First-principles data

CuZn2AlTe4 (I-4) by DD-r2SCANH with spin-orbit coupling → computed E$_{g}$ 2.00 eV
KMgHF2 (P2/m) by HSE06 hybrid DFT → computed E$_{g}$ 6.65 eV
Li$_{3}$Be$_{2}$ZnAs$_{3}$ (P3m1, No. 156) by DD-RSH-CAM with spin-orbit coupling → computed E$_{g}$ 1.52 eV
VMn$_{2}$Co$_{3}$Ge$_{3}$ (Pnma, No. 62) by r2SCAN meta-GGA → computed E$_{g}$ 0.00 eV
Sn$_{2}$GeRuS$_{4}$ (P1, No. 1) by HSE06 hybrid DFT → computed E$_{g}$ 1.96 eV
NaBO2 (P63/m) by HSE06 hybrid DFT → computed E$_{g}$ 5.68 eV
SrTa$_{2}$O$_{6}$ (Pnma, No. 62) by G0W0 with spin-orbit coupling → computed E$_{g}$ 5.26 eV [lab value: band gap = 4.4 eV (orthorhombic)]
La5Bi3O8Se4 (Amm2) by HSE06 hybrid DFT → computed E$_{g}$ 2.89 eV
Hg$_{4}$Fe$_{2}$In$_{3}$Cr$_{3}$O$_{16}$ (R$\bar{3}$m, No. 166) by r2SCAN+U → computed E$_{g}$ 0.98 eV
Cd$_{2}$SbI (I$\bar{4}$2d, No. 122) by G0W0 with spin-orbit coupling → computed E$_{g}$ 1.39 eV
Lu2IBr5 (P4322) by HSE06 hybrid DFT → computed E$_{g}$ 4.38 eV
HfPo$_{7}$O$_{16}$ (C2/c, No. 15) by HSE06 hybrid DFT → computed E$_{g}$ 3.39 eV
CuPS (Pnma) by r2SCAN meta-GGA → computed E$_{g}$ 0.00 eV
chalcopyrite CdSnP2 (I-42d) by HSE06 hybrid DFT → computed E$_{g}$ 1.20 eV [lab value: band gap = 1.17 eV (chalcopyrite)]
PtSnO3 (R-3) by r2SCAN+rVV10 → computed E$_{g}$ 1.35 eV
Y$_{4}$GaS$_{3}$ (I4/mmm, No. 139) by r2SCAN meta-GGA → computed E$_{g}$ 0.00 eV
BaF4OTi (C2) by r2SCANh → computed E$_{g}$ 5.57 eV
Ba$_{2}$Ag$_{7}$ (Cmcm, No. 63) by r2SCAN+rVV10 → computed E$_{g}$ 0.00 eV
NaTi$_{2}$Br$_{3}$Cl$_{6}$ (P6$_{3}$/m, No. 176), nonmagnetic calculation by r2SCAN+U+rVV10 → computed E$_{g}$ 1.89 eV
W$_{2}$SiSe$_{2}$S$_{4}$ (P$\bar{3}$m1, No. 164) by G0W0 with spin-orbit coupling → computed E$_{g}$ 1.37 eV
SbAsO$_{4}$ (C2/c, No. 15) by r2SCAN+rVV10 → computed E$_{g}$ 2.72 eV
HgS (C2/c, No. 15) by HSE06 hybrid DFT → computed E$_{g}$ 2.34 eV [lab value: HgS (trigonal): band gap = 2.0 eV (approximate value)]
luzonite-type InGa$_{3}$N$_{4}$ by DD-r2SCANH with spin-orbit coupling → computed E$_{g}$ 2.44 eV [lab value: InGa3N4 (alloy, P63mc): band gap = 2.55 eV (film, 105 nm, 295 K, optical transmission)]
MgBe3Ge4S8Cl8 (Cc) by HSE06 hybrid DFT → computed E$_{g}$ 3.73 eV